Simulation summary

| Formula | Symmetry | System | expt. | Theory | Remark | Highest optical phonon frequency at Γ [cm^-1] |
|---|---|---|---|---|---|---|
| cubic double perovskite barium yttrium niobate | - | - | highest zone-centre phonon 806 cm⁻¹ (powder, Raman) | r²SCAN | without LO-TO splitting | 808 |
| delta-titanium(II) hydride | - | +2% uniaxial strain along [110] | - | DFT-LDA | doubtful: the cells may differ in a second way, such as a distortion that only some of them made, so their differences needn't come from the stated change; without LO-TO splitting | 1410 |
| Zr$_3$Fe$_2$Rh | P4/mmm | - | - | GGA-PBEsol | without LO-TO splitting | 240 |
| CsPo | P6$_3$/mmc | - | - | GGA-PBEsol | without LO-TO splitting | 96 |